Q: What does MS2 give for SrLaPSe (R3m) (+1.6% biaxial strain in the (0001) plane, other dimensions held)?
A: The theoretical energy band gap is 1.35 eV.

Q: What does LDA give for Al<sub>3</sub>BNP<sub>3</sub> (Pmm2)?
A: The theoretical energy band gap is 0.38 eV.

Q: What does HSE06 give for Al<sub>2</sub>CLa<sub>6</sub>O (Fm-3m)?
A: The theoretical energy band gap is 0.00 eV.

Q: What does HISS give for MoRu<sub>4</sub>Ti<sub>3</sub> (P4/mmm)?
A: The theoretical energy band gap is 0.00 eV.

Task: estimate the LDA result for SSe<sub>2</sub>TeZn<sub>4</sub> (P4/mmm).
Answer: theoretical energy band gap 0.00 eV

Q: What does HSE06 give for Mg2Zn3S4Se (R3m)?
A: The theoretical energy band gap is 2.87 eV.

When unstrained BN (3-layer polytype, R3m) is measured, the optical gap is 5.95 eV (8 K, micro-photoluminescence).
Q: What does DD-RSH-CAM give for rhombohedral BN (ε<sub>biax</sub> = +1.5% in the (0001) plane, all other strains zero)?
A: The theoretical energy band gap is 6.33 eV.

Q: What does DD-RSH-CAM give for LaYTa2O8 (P2) (-1.2% biaxial strain in the (001) plane)?
A: The theoretical energy band gap is 6.83 eV.

Task: estimate the WC result for half-Heusler GePtTi ([111] axis strained uniaxially by +1%).
Answer: theoretical energy band gap 0.84 eV

When unstrained GaLaO3 (Pnma) is measured, the band gap is 4.4 eV.
Q: What does HSE06 give for rhombohedral GaLaO<sub>3</sub> (R-3c) (ε<sub>biax</sub> = +2.4% in the (0001) plane)?
A: The theoretical energy band gap is 4.97 eV.

Task: estimate the LDA result for In<sub>3</sub>Mg (Fmmm).
Answer: theoretical energy band gap 0.00 eV

Task: estimate the N12-SX result for F<sub>6</sub>InSbV (P3).
Answer: theoretical energy band gap 2.43 eV

Q: What does r²SCAN give for AlGa<sub>3</sub>P<sub>2</sub>Sb<sub>2</sub> (P3m1) ([11-20] axis strained uniaxially by -1%)?
A: The theoretical energy band gap is 0.00 eV.

Task: estimate the HSEsol result for Cl<sub>4</sub>PdSr (I4/mcm).
Answer: theoretical energy band gap 2.51 eV

Task: estimate the LDA result for Ta<sub>4</sub>W (R-3m) (in the unit cell of V<sub>4</sub>W).
Answer: theoretical energy band gap 0.00 eV

Task: estimate the PBEsol+DMFT result for Nb<sub>3</sub>Se<sub>2</sub>V (P4mm).
Answer: theoretical energy band gap 0.00 eV

Task: estimate the HISS result for Cd4Zn4S5Se3 (R3m).
Answer: theoretical energy band gap 2.10 eV

Task: estimate the GW (G0W0 from HSE06) result for GaOPS<sub>3</sub> (P1) ([001] axis strained uniaxially by +2.4%).
Answer: theoretical energy band gap 5.23 eV

When SiP (Cmc21) is measured, the band gap is 1.71 eV.
Task: estimate the HSE06+D3(BJ) result for SiP (P63mc).
Answer: theoretical energy band gap 0.00 eV

Task: estimate the PBEsol result for SSc<sub>4</sub>Se<sub>3</sub>Te<sub>2</sub> (C2) (in the unit cell of Y<sub>4</sub>Se<sub>3</sub>STe<sub>2</sub>).
Answer: theoretical energy band gap 1.15 eV

Q: What does LDA give for As<sub>4</sub>SnY<sub>3</sub> (Pm-3m)?
A: The theoretical energy band gap is 0.00 eV.

Task: estimate the SCAN result for RuCo3Al4 (P4/mmm).
Answer: theoretical energy band gap 0.00 eV

When unstrained MgN2Si (wurtzite-type superstructure, orthorhombic, Pna21) is measured, the band gap is 5.6 eV (powder, X-ray absorption and emission spectroscopy).
Q: What does HSE06 give for MgN<sub>2</sub>Si (I-42d) (in the unit cell of CdSiN<sub>2</sub>)?
A: The theoretical energy band gap is 4.60 eV.

Experimentally, unstrained La2O3 (P-3m1) has a band gap of 5.4 eV.
Task: estimate the sX-LDA result for hexagonal La2O3 (P-3m1) (+1.8% shear strain between [1-100] and [0001]).
Answer: theoretical energy band gap 4.95 eV

Q: What does r²SCAN give for BaCaCuAl (R3m) (on the lattice of BaCaCuGa)?
A: The theoretical energy band gap is 0.00 eV.

Task: estimate the HSE06 result for Mg<sub>2</sub>SSe (R-3m) (ε<sub>biax</sub> = +0.5% in the (0001) plane).
Answer: theoretical energy band gap 2.90 eV

Task: estimate the HSEsol result for AgBr<sub>6</sub>Cs<sub>2</sub>Sc (Fm-3m).
Answer: theoretical energy band gap 4.06 eV

Measurements on MgO3Si (enstatite, Pbca) find a band gap of 8.8 eV (300 K, normal-incidence specular reflectance).
Q: What does PBEsol give for MgO<sub>3</sub>Si (R32)?
A: The theoretical energy band gap is 5.02 eV.

Q: What does M06-SX give for Cu<sub>2</sub>InO<sub>4</sub>Y (P-6m2) (superlattice, 2/2 stacking)?
A: The theoretical energy band gap is 2.22 eV.

Task: estimate the GW (G0W0 from HSE06) result for Br<sub>2</sub>HfSe<sub>2</sub> (C2/m).
Answer: theoretical energy band gap 2.66 eV

When CsBr (Pm-3m) is measured, the band gap is 7.3 eV.
Q: What does B1WC give for rock-salt CsBr (Fm-3m)?
A: The theoretical energy band gap is 5.51 eV.

Task: estimate the PBEsol result for NbRuAs (F-43m) (on the lattice of NbRuSb).
Answer: theoretical energy band gap 0.38 eV